{"formula": "tetragonal SnHgK2Se4", "sg": "#121", "xc": "hybrid DFT (HSE06)", "average volume per atom [Å³/atom]": 29.6, "experimental value": "volume 28.27 Å³/atom (diffraction)"}
{"formula": "orthorhombic FeFrF4", "sg": "#51", "xc": "r2SCAN+U fit to orders", "magnon band width W_mag (fit to spin configurations) [meV]": 39, "Curie-Weiss temperature from energy mapping [K]": -389, "spin-wave velocity (total-energy mapping) [km s⁻¹]": 17.2, "molecular-field Néel point (fit to ordered spin states) [K]": 379}
{"formula": "tetragonal BaCO3", "sg": "#80", "xc": "hybrid DFT (HSE06)", "average volume per atom [Å³/atom]": 15.2, "experimental value": "BaCO3 (Pnma): volume 15.22 Å³/atom (diffraction)"}
{"formula": "orthorhombic AsPO4", "sg": "#62", "xc": "r2SCAN+rVV10", "calculated min. direct gap [eV]": 5.48}
{"formula": "monoclinic AlCa2SbO6", "sg": "#14", "xc": "DFT (r2SCAN)", "magnetization M [μB/atom]": 0.00}
{"formula": "monoclinic TiCu3CsSe4", "sg": "#11", "xc": "DFT (r2SCAN)", "calculated density [g/cm3]": 5.08, "formation energy with respect to competing phases [meV per atom]": -15, "cohesive energy per atom [eV per atom]": 3.90}
{"formula": "monoclinic PaLaBa2O6", "sg": "#14", "xc": "DFT (r2SCAN)", "magnetization M [μB/atom]": 0.00}
{"formula": "tetragonal Ba5Po3F4", "sg": "#123", "xc": "r2SCAN with spin-orbit coupling", "valence-band-edge spin splitting calculated with r²SCAN [meV]": 0.000, "Rashba spin-orbit coupling strength at the top of the valence band in r2SCAN [eV Å]": 0.00, "CBM spin splitting (r2SCAN) [meV]": 0.000, "Rashba coupling strength αR at the bottom of the conduction band in r2SCAN [eV Å]": 0.00, "valley splitting at the valence band maximum (r2SCAN) [meV]": 0.000}
{"formula": "monoclinic OsPS", "sg": "#14", "xc": "DFT-PBE", "calculated density [g/cm3]": 9.11, "formation energy with respect to competing phases [meV per atom]": -22, "cohesive energy per atom [eV per atom]": 5.46, "experimental value": "density 9.24 g/cm³ (arsenopyrite type, 298 K, X-ray density)"}
{"formula": "orthorhombic VNaSb", "sg": "#51", "xc": "DFT (r2SCAN)", "formation energy per atom [eV per atom]": -0.34}
{"formula": "monoclinic VRhO4", "sg": "#8", "xc": "DFT (r2SCAN)", "calculated density [g/cm3]": 5.94, "cohesive energy per atom [eV per atom]": 5.41}
{"formula": "rhombohedral FeMgO3", "sg": "#146", "xc": "r2SCAN+U", "calculated density [g/cm3]": 4.28, "formation energy with respect to competing phases [meV per atom]": 94}